DFT results

Zn3HgSe4 (space group Cm) / DFT-PBEsol / mean atomic volume: 24 Å^3/atom
Ba2HgO2Br2 (space group C2/m) / DFT (LDA) (remark: doubtful) / directional harmonic mean hole mass ⟨1/mh*⟩⁻¹: 2.862 m₀
Sn2Pb3HgTe6 (space group C2/m) / DFT-PBEsol / mean atomic volume: 31 Å^3/atom
Cu2Ni3La (space group P6/mmm), +2.4% biaxial strain parallel to (0001) / PET-OMat-S (machine-learned potential) / strain energy: 10.82 meV/atom / average of the two in-plane principal stresses (tension taken as positive): 4.715 GPa
BaO (space group F-43m) / r2SCAN+D3(BJ)-ATM (remark: without LO-TO splitting) / highest-frequency Γ mode without LO–TO splitting: 268 cm-1 [observed: BaO (Fm-3m): highest zone-centre phonon 146 cm⁻¹ (infrared TO mode)]
HfGeN2O (space group I4mm) / DFT-PBEsol / mean atomic volume: 15 Å^3/atom
CaPtSn (space group P4/nmm) / MACE-MPA-0 (machine-learned potential) (remark: without LO-TO splitting) / highest-frequency Γ mode without LO–TO splitting: 172 cm-1
KRb3I4 (space group Cmmm), -2% biaxial strain parallel to (001) / r2SCAN+D3(BJ)-ATM (remark: without LO-TO splitting) / highest-frequency Γ mode without LO–TO splitting: 117 cm-1
Al3B3P4As2 (space group P3m1) / DFT (r2SCAN) (remark: without LO-TO splitting) / highest-frequency Γ mode without LO–TO splitting: 754 cm-1
BaSiF6 (space group R-3m) / PET-MAD-S 1.6 (machine-learned potential) / mean atomic volume: 13 Å^3/atom [observed: volume 13.08 Å³/atom (diffraction)]
AgPd4Y (space group F-43m) / GAM / formation enthalpy: -0.4 eV atom⁻¹
WTiMoS6 (space group P3m1) / r2SCAN+D3(BJ) / formation enthalpy: -1.1 eV atom⁻¹
Mg3Sr2O5 (space group Immm) / hybrid DFT (HSE06) / effective mass of electrons: 0.46 m₀
hcp Ag / DFT (r2SCAN) / computed band-gap energy: 0.0 eV [observed: Ag (Fm-3m): band gap 0 eV (a metal, no gap)]
Te2O2SeS (space group Pm) / r2SCAN+D3(BJ) / ρ_calc: 5.581 g/cm³ / mean NN distance: 2.143 Å / average distance d_avg from Se to the 2 nearest atoms: 2.622 Å / average distance d_avg from S to the 2 nearest atoms: 2.516 Å
tetragonal BaTiO3 (space group P4mm), -1.6% biaxial strain in the (110) plane / DFT-PBEsol / strain energy: 6.012 meV/atom / average of the two in-plane principal stresses (tension taken as positive): -4.913 GPa